Computed values

At the PET-OMat-S+D3(BJ) (machine-learned potential) level, CuPt-ordered In0.5Ga0.5P shows a softest optical mode frequency at q = 0 (negative if unstable) of 53.34 cm⁻¹. According to PET-OMAD-S (machine-learned potential), TiSiC2 in P63mc has a softest optical mode frequency at q = 0 (negative if unstable) of 105.0 cm⁻¹. At the MACE-MPA-0 (machine-learned potential) level, cubic gallium monoarsenide (biaxially strained by +2% in the (110) plane, cell otherwise fixed) shows a softest optical mode frequency at q = 0 (negative if unstable) of 231.7 cm⁻¹. According to DFT (PBEsol), Zn2InAlO5 in P63/mmc (biaxially strained by +2% in the (0001) plane, cell otherwise fixed) has a softest optical mode frequency at q = 0 (negative if unstable) of 41.27 cm⁻¹, an orientationally averaged electronic relative permittivity εr,∞ of 4.353, a static refractive index n(0) averaged over directions of 2.086 and a birefringence (ne − no) of -0.039. At the PET-OMat-S (machine-learned potential) level, In2Al3As2Sb3 in Cm shows a softest optical mode frequency at q = 0 (negative if unstable) of 38.66 cm⁻¹. At the SevenNet-l3i5+D3(BJ) (machine-learned potential) level, Cu2In2Se3S in C2 shows a softest optical mode frequency at q = 0 (negative if unstable) of 47.92 cm⁻¹. At the SevenNet-0 (machine-learned potential) level, RuRh2Ni3Al6 in Pmm2 shows a softest optical mode frequency at q = 0 (negative if unstable) of 90.86 cm⁻¹. At the DFT (PBEsol) level, Ge3N4 in P31c (at 8 GPa) shows a softest optical mode frequency at q = 0 (negative if unstable) of 106.2 cm⁻¹. At the PET-MAD-S 1.6 (machine-learned potential) level, Cu2In2SeS3 in C2 shows a softest optical mode frequency at q = 0 (negative if unstable) of 60.62 cm⁻¹. At the MACE-MPA-0 (machine-learned potential) level, Ba2BiTaO6 in Amm2 shows a softest optical mode frequency at q = 0 (negative if unstable) of 13.78 cm⁻¹. According to PET-MAD-S 1.6 (machine-learned potential), BaLaAuSi3 in Amm2 has a softest optical mode frequency at q = 0 (negative if unstable) of 39.84 cm⁻¹. According to MACE-MPA-0 (machine-learned potential), Pb2HfTiO6 in Pmm2 has a softest optical mode frequency at q = 0 (negative if unstable) of -48.38 cm⁻¹. According to SevenNet-l3i5+D3(BJ) (machine-learned potential), Sc5GaN6 in P2/m has a softest optical mode frequency at q = 0 (negative if unstable) of 85.10 cm⁻¹. At the DFT (PBE) level, lanthanum yttriate in P3m1 (biaxial ε∥ = +1.2%, (0001) plane) shows a softest optical mode frequency at q = 0 (negative if unstable) of 112.5 cm⁻¹, an orientationally averaged electronic relative permittivity εr,∞ of 4.627, a static refractive index n(0) averaged over directions of 2.151 and a birefringence (ne − no) of -0.036. At the PBE+D3 level, hexagonal lutetium sesquioxide (biaxial ε∥ = +0.75%, (0001) plane) shows a softest optical mode frequency at q = 0 (negative if unstable) of 100.2 cm⁻¹. At the PET-OMAD-S+D3(BJ) (machine-learned potential) level, ordered InP0.25As0.75 in Cmm2 (biaxial ε∥ = +3.6%, (100) plane) shows a softest optical mode frequency at q = 0 (negative if unstable) of 48.67 cm⁻¹. At the DFT (PBEsol) level, cotunnite-type CaH2 in Pnma shows a softest optical mode frequency at q = 0 (negative if unstable) of 127.1 cm⁻¹ and an orientationally averaged electronic relative permittivity εr,∞ of 4.686. At the DFT (PBEsol) level, yttrium hexaboride in Pm-3m shows a softest optical mode frequency at q = 0 (negative if unstable) of 105.5 cm⁻¹. According to DFT (PBEsol), MgHgS2 in R3m (+1.5% biaxial strain in the (0001) plane) has a softest optical mode frequency at q = 0 (negative if unstable) of 45.82 cm⁻¹. According to DFT (PBEsol), KLaTi2O6 in Amm2 (biaxial ε∥ = +0.5%, (001) plane) has a softest optical mode frequency at q = 0 (negative if unstable) of -34.77 cm⁻¹. At the DFT (r2SCAN) level, NiCu2Al in F-43m (pressurized to 6 GPa) shows a softest optical mode frequency at q = 0 (negative if unstable) of 192.3 cm⁻¹. According to DFT (r2SCAN), ordered Si0.125Ge0.875 in P-43m (biaxially strained by +2% in the (110) plane, cell otherwise fixed) has a softest optical mode frequency at q = 0 (negative if unstable) of 86.10 cm⁻¹. According to DFT (PBE), ZrTiN2 in P4/mmm has a softest optical mode frequency at q = 0 (negative if unstable) of 218.8 cm⁻¹. According to MACE-MPA-0 (machine-learned potential), MgY2Te4 in P-6m2 (biaxially strained by +2% in the (0001) plane, cell otherwise fixed) has a softest optical mode frequency at q = 0 (negative if unstable) of 36.88 cm⁻¹. According to MACE-MPA-0 (machine-learned potential), YGa3N4 in Cmmm has a softest optical mode frequency at q = 0 (negative if unstable) of -163.0 cm⁻¹. According to PET-OMAD-S (machine-learned potential), zinc-blende GeC in F-43m (+2.4% uniaxial strain along [111]) has a softest optical mode frequency at q = 0 (negative if unstable) of 625.3 cm⁻¹. At the PBE+D3(BJ) level, NaAuTe in P63/mmc (+1% uniaxial strain along [0001]) shows a softest optical mode frequency at q = 0 (negative if unstable) of -32.47 cm⁻¹. According to DFT (PBEsol), Zr3TiSe8 in P-43m has a softest optical mode frequency at q = 0 (negative if unstable) of -41.18 cm⁻¹. Experimentally, Si3N4 (P63/m) has an electronic permittivity of 4 and a refractive index of 2.04 (β, single crystal, at 589 nm, along c, immersion). At the DFT (PBEsol) level, beta-trisilicon tetranitride (P63 starting geometry) shows a softest optical mode frequency at q = 0 (negative if unstable) of 174.3 cm⁻¹, an orientationally averaged electronic relative permittivity εr,∞ of 4.307, a static refractive index n(0) averaged over directions of 2.075 and a birefringence (ne − no) of 0.019. At the SevenNet-l3i5 (machine-learned potential) level, TiIrSi4 in Amm2 shows a softest optical mode frequency at q = 0 (negative if unstable) of 62.59 cm⁻¹. At the DFT (PBE) level, an ultrathin sheet of TiSSe shows a softest optical mode frequency at q = 0 (negative if unstable) of 114.5 cm⁻¹. According to MACE-MPA-0 (machine-learned potential), barium titanium trisulfide in R3m has a softest optical mode frequency at q = 0 (negative if unstable) of 77.40 cm⁻¹.